DFT results

compound; space group; functional; remark; bulk modulus [GPa]; expt.
Al2Fe5Cr; I4/mmm; PET-OMat-S (machine-learned potential); -; 164; -
Nb2Co2GaBi; I-42d; PBEsol; -; 167; -
Li7Pt2; P-31m; MACE-MPA-0 (machine-learned potential); -; 37; -
Ru2La3Si3; C2/m; PBEsol; -; 70; -
Mn2YbLiP2; P-3m1; PET-OMat-S (machine-learned potential); not the ground state; 98; -
Mg4Sn3GeAs8; P1; PET-MAD-S 1.6 (machine-learned potential); -; 53; -
Mn5Ga2Pb; I-4m2; PET-OMat-S (machine-learned potential); not the ground state; 70; -
CaB2GeO6; R-3; PBEsol; -; 137; -
PdSrSb; P63/mmc; SevenNet-0 (machine-learned potential); -; 54; -
LaFAt2; R3m; HSE06+D3; -; 18; -
TaP; Fm-3m; r2SCAN; -; 194; TaP (I41md): bulk modulus 225 GPa (synchrotron XRD in a diamond anvil cell)
Sn2Pb5Te7; Immm; GFN1-xTB (tight binding); -; 99; -
Ni12Pt3Fe; P4/mmm; MACE-MPA-0 (machine-learned potential); -; 213; -
dialuminum triselenide; I41md; r2SCAN; -; 29; -
CdMg2Cl6; C2/m; PET-OMat-S+D3(BJ) (machine-learned potential); -; 23; -
Zn3STe2; Imm2; Stillinger-Weber (force field); -; 84; -